Task: estimate the DFT-PBE result for CdIn2Se2Te2 in C2, no. 5 (+3% uniaxial deformation along [100]).
Answer: CBM effective mass 0.11 m_e

Task: estimate the DFT-PBE result for the niobium titanium oxide Nb3TiO8 in P-43m, no. 215 (remark: doubtful: it includes the strain energy of another functional's geometry).
Answer: formation enthalpy -2.48 eV/atom

Task: estimate the rev-vdW-DF2 result for Ge4SSe3 in Pm (-2% biaxial strain in the (001) plane).
Answer: a 4.284 Å, unit-cell parameter b 3.763 Å, unit-cell parameter c 10.95 Å, ρ 5.264 g cm⁻³, avg. NN distance rNN 2.533 Å and min. Ge–1NN distance 2.442 Å

Task: estimate the DFT-r2SCAN result for the mercury zinc platinum fluoride HgZnPt2F12 in P-1, no. 2 (remark: doubtful: it includes the strain energy of another functional's geometry).
Answer: formation enthalpy -1.75 eV/atom

Task: estimate the GFN1-xTB (tight binding) result for anatase TiO2 in I41/amd (-3% biaxial strain in the (100) plane, other dimensions held) (remark: doubtful).
Answer: CBM effective mass 0.94 m_e
Experimentally, unstrained TiO2 (anatase, I41/amd) has an electron mass of 1 m_e (approximate).

Q: What does PBE+D3(BJ) give for the tungsten molybdenum sulfide WMo3S8 in Imm2, no. 44 (-0.75% uniaxial deformation along [100])?
A: The longest center-to-vertex distance in the S coordination polyhedron is 2.408 Å and the mean transverse strain ε_trans is 0.133 %.

Task: estimate the B3PW91 result for 2H-MoTe2 in P6_3/mmc, no. 194 (external pressure of 1 GPa).
Answer: computed VBM–CBM gap 1.53 eV
Experimentally, MoTe2 (2H, P63/mmc) at ambient pressure has a band gap of 0.86 eV (300 K, near-infrared transmission in diamond anvil cell).

Task: estimate the MACE-MPA-0 (machine-learned potential) result for AgCrWS4 in P2/m.
Answer: polycrystalline shear modulus in the Voigt-Reuss-Hill approximation 13.56 GPa and Young's modulus (Voigt–Reuss–Hill average) 36.96 GPa

Q: What does LAK give for zinc blende SnGe (remark: doubtful: it includes the strain energy of another functional's geometry)?
A: The formation enthalpy is 0.06 eV/atom.

Task: estimate the DFT-PBE result for the titanium tungsten oxide TiWO5 in Pmm2, no. 25 (constrained to the SnWO5 lattice).
Answer: computed VBM–CBM gap 0.93 eV

Task: estimate the DFT (LDA) result for ZrTiGeSi3 in C2, no. 5 (+1% equibiaxial strain in (001)).
Answer: atomic volume 15.4 Å3/atom

Q: What does MACE-MPA-0 (machine-learned potential) give for Ni9In3C in P4/mmm?
A: The elastic constant C44 is 82.12 GPa, the Poisson's ratio (Voigt–Reuss–Hill average) is 0.310, the aggregate compressional wave velocity VP is 5.230 km s⁻¹, the polycrystalline shear wave velocity is 2.746 km s⁻¹ and the ΘD (elastic) is 393.5 K.

Q: What does HSE06@PBE give for CsRbPdIBr5 in Imm2, no. 44 (sheared by +1.5% between the [010] and [100] axes)?
A: The computed direct band gap is 1.168 eV.

Q: What does DFT-PBE give for WC-type NbN in P-6m2 (-3.6% biaxial strain in the (10-10) plane)?
A: The unit-cell parameter c is 2.777 Å, the ρ is 8.553 g cm⁻³, the avg. NN distance rNN is 2.181 Å, the min. Nb–1NN distance is 2.181 Å, the longest center-to-vertex distance in the Nb coordination polyhedron is 2.216 Å and the lattice strain perpendicular to the (10-10) planes is 2.195 %.
Measurements on unstrained NbN (NaCl type, Fm-3m) find a density of 8.4 g/cm³. Measurements on unstrained NbN (P-6m2) find a = 2.94, c = 2.79 Å (diffraction).

Task: estimate the revPBE result for the barium lanthanum titanium oxide Ba2LaTi3O9 in P-3m1, no. 164 (remark: doubtful: it includes the strain energy of another functional's geometry).
Answer: formation enthalpy -3.09 eV/atom

Q: What does RPBE give for FeTe in P63/mmc (remark: not the ground state)?
A: The density of states within about 0.2 eV of the Fermi energy is 1.659 states/eV per atom, the mean magnitude of the group velocity on the Fermi surface is 1.316 10⁵ m/s and the maximum atom-resolved spin moment is 2.837 μB.
Experimentally, FeTe (P4/nmm) has an ordered moment of 2 μB (for Fe).

Q: What does DFT-PBEsol give for the niobium carbide NbC in P6_3/mmc, no. 194 (constrained to the NbN lattice)?
A: The softest optical mode frequency at q = 0 (negative if unstable) is 173.6 cm^-1.

Task: estimate the LDA (VWN) result for the gallium aluminum nitride GaAl2N3 in P3m1, no. 156.
Answer: computed VBM–CBM gap 3.03 eV
Experiment gives GaAl2N3 (alloy, P63mc) a band gap of 4.87 eV (film, optical transmittance and reflectance).

Task: estimate the DFT-r2SCAN result for the niobium titanium tungsten oxide Nb2TiWO8 in Cm, no. 8 (+0.75% uniaxial deformation along [001]).
Answer: a 12.49 Å, unit-cell parameter b 3.987 Å, unit-cell parameter c 6.425 Å, ρ 5.949 g cm⁻³, avg. NN distance rNN 1.916 Å and min. Ti–1NN distance 1.838 Å

Task: estimate the rVV10 result for Ge2Y2Te5 in P-3m1, no. 164 (-1.5% equibiaxial strain in (0001)).
Answer: a 4.299 Å, unit-cell parameter c 17.76 Å, ρ 5.614 g cm⁻³, avg. NN distance rNN 3.016 Å, min. Y–1NN distance 2.984 Å and longest center-to-vertex distance in the Y coordination polyhedron 3.237 Å

Q: What does DFT-r2SCAN give for a sheet of TaWS2Se2 (uniaxial strain of -1.6% in the sheet plane, transverse to the shortest primitive vector) (remark: doubtful)?
A: The electron work function is 5.69 eV.

Q: What does DFT-PBE give for rock salt AlAs (+1.5% equibiaxial strain in (001))?
A: The atomic volume is 19.2 Å3/atom.
In experiments on unstrained AlAs (F-43m), the volume is 22.67 Å³/atom (diffraction).

Task: estimate the vdW-DF-cx result for the cobalt rhodium nickel phosphide Co2RhNiP2 in P-62m, no. 189 (external pressure of 10 GPa).
Answer: magnetic moment 0.00 μB per atom

Task: estimate the DFT-r2SCAN result for manganite (HMnO2) (external pressure of 8 GPa).
Answer: magnetic moment 0.00 μB per atom

Task: estimate the SevenNet-0 (machine-learned potential) result for Li2Cd2NP in R3m, no. 160.
Answer: polycrystalline shear modulus in the Voigt-Reuss-Hill approximation 11.18 GPa, Young's modulus (Voigt–Reuss–Hill average) 31.67 GPa, elastic constant C11 76.04 GPa, elastic constant C12 66.72 GPa, elastic constant C13 45.48 GPa and elastic constant C33 104.0 GPa

Q: What does DFT-PBEsol give for TiNiCu2Al8 in P422 (-1.2% biaxial strain in the (110) plane)?
A: The a is 6.058 Å, the unit-cell parameter c is 4.885 Å, the ρ is 4.165 g cm⁻³, the avg. NN distance rNN is 2.498 Å, the min. Cu–1NN distance is 2.443 Å and the longest center-to-vertex distance in the Cu coordination polyhedron is 2.608 Å.

Task: estimate the DFT-PBE result for the Ni-Co-Pt-Al compound NiCoPtAl3 in P4mm, no. 99.
Answer: density of states within about 0.2 eV of the Fermi energy 0.491 states/eV per atom

Task: estimate the PET-OMAD-S (machine-learned potential) result for the titanium niobium vanadium silicide Ti2NbVSi4 in Pmmm, no. 47.
Answer: atomic volume 14.2 Å3/atom

Q: What does DFT-PBE give for a sheet of zirconium tin sulfide ZrSn2S6 (biaxially strained in plane by -1%)?
A: The E_vac − E_CBM is 5.69 eV.

Q: What does PET-OMAD-S (machine-learned potential) give for 8H-SiC?
A: The atomic volume is 10.3 Å3/atom.
In the lab, it shows a volume of 10.34 Å³/atom (8-layer polytype, diffraction).

Q: What does DFT-r2SCAN give for Hg3SSeTe in Imm2, no. 44?
A: The computed VBM–CBM gap is 0.00 eV.

Q: What does DFT-PBE give for the manganese ruthenium arsenide MnRuAs in P-62m, no. 189 (biaxially strained by -3% in the (0001) plane, cell otherwise fixed)?
A: The avg. NN distance rNN is 2.459 Å, the min. Ru–1NN distance is 2.386 Å and the longest center-to-vertex distance in the Ru coordination polyhedron is 2.433 Å.